DFT results

compound, symmetry, system, expt., functional, remark, result
ReNbS4, "P-6m2, no. 187", -, -, LDA, -, total magnetic moment per atom 0.00 μB per atom
B1 LiH, -, under biaxial strain of +1% in the (001) plane, -, GW (G0W0 from PBE), -, calculated Eg (direct) 4.829 eV
Sn2O3, "P21/c, no. 14", fixed Pb2O3 cell, -, HSE06@PBE, -, calculated Eg (direct) 2.244 eV
CdIn2GeO6, P-6m2, -, -, LDA, -, ΔHf -1.63 eV atom⁻¹
MnRbSb, "P4/nmm, no. 129", -, volume = 31.60 Å³/atom (diffraction), r²SCAN, -, average volume per atom 32.1 Å^3/atom
Zr3GeO8, "I-42m, no. 121", under biaxial strain of +0.8% in the (001) plane, -, PBE, -, relative change in the (001) interplanar spacing -0.529 %
Sn3C2Ge, I-4m2, -, -, PBEsol, -, average volume per atom 19.6 Å^3/atom
SnGe7, P3m1, -, -, rSCAN, doubtful: it includes the strain energy of another functional's geometry, ΔHf 0.04 eV atom⁻¹
Sn3Ge2Pb, "P3m1, no. 156", -, -, revPBE, -, average volume per atom 34.5 Å^3/atom
HfTiZr2O8, I-42m, "+3% biaxial strain in the (100) plane, other dimensions held", -, PBEsol, -, mean NN distance 1.990 Å; smallest first-neighbour distance of titanium 1.864 Å; first-shell Ti bond distance (max.) 1.864 Å
InSe, -, "freestanding sheet, biaxially strained in plane by +0.75%", -, PBEsol, -, harmonic mean of the directional hole effective masses 3.872 mₑ; strain energy per atom 0.788 meV atom⁻¹; mean normal membrane stress (tension positive) 0.529 N/m
Bi2Se, P-3m1, +1% biaxial strain in the (10-10) plane, -, GFN1-xTB (tight binding), "doubtful: the cells may differ in a second way, such as a distortion that only some of them made, so their differences needn't come from the stated change", average volume per atom 29.2 Å^3/atom